Experimentally, IrSb3 (Im-3) has a formation enthalpy of -182 kJ/mol (powder, high-temperature direct synthesis calorimetry). We ran r²SCAN+rVV10 on iridium triantimonide [No. 204] and found that its formation enthalpy is -0.39 eV atom⁻¹. When BiZnO₂Cl [No. 11] is calculated with r²SCAN+rVV10, the mean atomic volume is 17.7 Å³/atom. We ran DFT-r2SCAN on TmCuO2 [Pnnm] and found that its ρ is 8.73 g cm⁻³ and its energy above the convex hull of competing phases is 175 meV per atom. When the potassium yttrium gold oxide KY₂AuO₄ [No. 164] is calculated with r²SCAN, without spin-orbit coupling, at 300 K, the electron density-of-states effective mass is 1.45 m₀ and the hole DOS mass is 8.87 m₀. When the (001) face of WNiPd intermetallic [No. 59] (no spin) is calculated with DFT-r2SCAN, the surface energy σ is 2.51 J/m2. When Ti6C5 [C2/m] is calculated with DFT-r2SCAN, the elongation of the Wulff shape is 1.01, the flatness of the Wulff polyhedron is 1.01, the largest {hkl} Wulff area fraction is 64 %, the weighted surface energy of the Wulff shape is 2.02 J/m2, the formation energy ΔE_f for a 5 nm crystallite is -0.778 eV atom⁻¹ and the equilibrium morphology sphericity is 0.82. When the titanium tungsten nitride TiW₂N₄ [No. 51] is calculated with DFT-r2SCAN, the mean atomic volume is 10.4 Å³/atom. When the (011) surface of Ba3Sn(PF6)8 [Amm2] is calculated with r²SCAN+rVV10 (remark: perhaps lowered by a distortion), the surface energy σ is 0.14 J/m2. When the magnesium gallium tin nitride MgGa₂SnN₄ [No. 121] is calculated with DFT-HSE06, the calculated smallest direct gap is 2.44 eV, the bandgap calculated with spin–orbit coupling (SOC) is 2.43 eV, the ρ is 5.61 g cm⁻³ and the energy above the convex hull of competing phases is 46 meV per atom. When the (100) face of dodecacalcium hepta-aluminate [No. 82] is calculated with DFT-r2SCAN, the surface energy σ is 1.17 J/m2. We ran DFT-PBEsol on Hᵢ in yttrium zirconium carbide Y₆Zr₂₁C₂₆ [No. 225] and found that its E_b of one added H atom is 1.51 eV, its relaxation volume Ω_rel of an interstitial hydrogen atom is -0.2 Å^3 and its change in total cell magnetisation on addition of one hydrogen atom is -0.84 μB. When Nb₃Os₂Ir₃ intermetallic [No. 86] is calculated with DFT-r2SCAN, the modulus of rigidity (G) is 136 GPa and the Young's modulus is 353 GPa. When LiTlBaMg(PO₄)₂(SO₄) [No. 147] is calculated with r²SCAN+rVV10, the calculated E_g is 2.83 eV. When the (21-30) surface of Nb3AsS3 [P63/m] is calculated with r²SCAN+rVV10, the work function Φ is 4.92 eV. When KBaHfWO₆ [No. 216] is calculated with DFT-r2SCAN, the mean atomic volume is 13.4 Å³/atom. We ran DFT-r2SCAN on pyrite-type osmium(IV) oxide and found that its magnetization M is 0.00 μB/atom.